Calculated properties

We ran DFT-HSE06 on a neutral Sn-on-S antisite (next to 2 Sn and 1 V) in VSn₃S₈ in R3̄m, #166 (24 atoms per supercell) and found that its density of states within about 0.4 eV of the Fermi level is 0.017 states/eV per atom, its net spin moment of the cell is 4 μB and its largest spin moment on one atom is 1.826 μB. When Rb2PdBr4Cl2 in I4/mmm is calculated with DFT-PBEsol, the volume is 29.2 Å³/atom. In experiments on undoped AgAlS2 (chalcopyrite, I-42d), the band gap is 3.13 eV. We ran DFT-HSE06 on a Mo-on-Al substitution in chalcopyrite silver aluminum disulfide (substituted fraction x = 1/10) and found that its calculated widest gap near the Fermi level is 1.619 eV, its calculated gap between filled and empty levels is 1.619 eV, its net spin moment of the cell is 1 μB and its largest spin moment on one atom is 0.674 μB. When the (100) TiFe₂Co₅ surface in I4/mmm, #139 (3.9-Å-thick slab) is calculated with DFT-PBEsol (remark: doubtful), the density of states within about 0.2 eV of the Fermi level is 0.961 states/eV per atom, the spin polarisation near the Fermi level is -52.53 % and the largest spin moment on one atom is 2.861 μB. We ran DFT-PBEsol on a Si-on-Ni substitution in LaNiO₃ in R3̄c, #167 (substituted fraction x = 1/8) and found that its density of states within about 0.4 eV of the Fermi level is 0.320 states/eV per atom, its net spin moment of the cell is 1.937 μB and its largest spin moment on one atom is 0.601 μB. When a two-dimensional crystal of MnRhCl₆ in C2, #5 (number of layers: 1) is calculated with MS-PBEl, the net moment is 0.50 μB/atom. We ran DFT-r2SCAN on a neutral Sb vacancy in Ba3InSb2O9 in P-3m1 (45-atom cell) and found that its density of states within about 0.4 eV of the Fermi level is 0.557 states/eV per atom. We ran PBEsol+DMFT on the (100) surface of WPtNi2 in I-4m2 (3.6 Å film) and found that its largest lasting moment of a d shell in the paramagnet is 0.113 μB, its largest instantaneous moment of a d shell is 1.055 μB and its mass enhancement of the quasiparticles is 1.240. We ran DFT-r2SCAN on As substituting for Ge in YNi2GeP in I4mm (1 in 5) and found that its substitution energy is -0.25 eV. In the lab, ZnGeP2 (I-42d) shows a volume of 20.05 Å³/atom (diffraction). We ran DFT-PBEsol on chalcopyrite ZGP in I4̄2d, #122 and found that its volume is 19.7 Å³/atom. When a Zn-on-Al substitution in MoRu₃Al₂ in P4/mmm, #123 (substituted fraction x = 1/8) is calculated with DFT-PBEsol, the substitution energy is 1.56 eV. We ran DFT-HSE06 on a Sb-on-Si substitution in Zr₃GeSi in C2/m, #12 (substituted fraction x = 1/6) and found that its density of states within about 0.4 eV of the Fermi level is 0.562 states/eV per atom. When the (110) Co₄AgAl₅ surface in P4/mmm, #123 (6.0-Å-thick slab) is calculated with DFT-r2SCAN, the mean distance to the nearest neighbour is 2.452 Å, the distance between the film's outermost nuclei is 4.172 Å and the shortest distance between two atoms is 2.376 Å. We ran DFT-r2SCAN on a neutral Al vacancy in Sr3AlO4H in I4/mcm (36-atom cell, from the pure elements) and found that its defect formation energy is 12.03 eV. When a thin (110)-oriented layer of RhPdZnGa (thickness ~8 Å, Cd replacing the outermost Ga atoms) is calculated with DFT-HSE06 (remark: doubtful), the work function is 4.38 eV. When a two-dimensional crystal of HfTaS₂Se₂ in Cm, #8 (number of layers: 1) is calculated with r2SCAN+D3(BJ), the energy of formation is -1.29 eV/atom. We ran DFT-r2SCAN on a Pb-on-Nb substitution in TaNbW₂ in F4̄3m, #216 (substituted fraction x = 1/8) and found that its lattice constant a is 6.469 Å, its mean distance from the doped site to its 8 nearest neighbours is 2.857 Å and its change in volume per atom is 1.143 %. When an Ir-on-Pd substitution in ZrPd₂O₆ in P3̄1m, #162 (substituted fraction x = 1/6) is calculated with mBEEF, the net spin moment of the cell is 1 μB and the largest spin moment on one atom is 0.634 μB. We ran r2SCAN+SOC on an Ir-on-Pt substitution (next to 3 Pt and 3 Te) in mitrofanovite Pt₃Te₄ (substituted fraction x = 1/12) and found that its density of states within about 0.4 eV of the Fermi level is 0.347 states/eV per atom. When a two-dimensional crystal of ScSe₅ in Cmcm, #63 (2-layer) is calculated with r2SCAN+D3(BJ) (remark: doubtful), the work function is 5.73 eV. When Mn substituting for Mg in MgMoN2 in P63/mmc (25% Mn) is calculated with DFT-r2SCAN, the net spin moment of the cell is 5 μB and the largest spin moment on one atom is 4.213 μB. When Bi substituting for S (site 1 of 3) in Y3CuSnS7 in P63 (1 in 14) is calculated with WC (remark: doubtful: the moment doesn't fit the electron count, so bands are partly filled on this k-mesh), the net spin moment of the cell is 0.873 μB and the largest spin moment on one atom is 0.179 μB. When CuSnBiSe₃ in P2₁/m, #11 is calculated with BEEF-vdW (remark: doubtful: it includes the strain energy of another functional's geometry), the energy of formation is -0.29 eV/atom. When TaIrCu4 in F-43m is calculated with WC, the density of states within about 0.4 eV of the Fermi level is 0.373 states/eV per atom.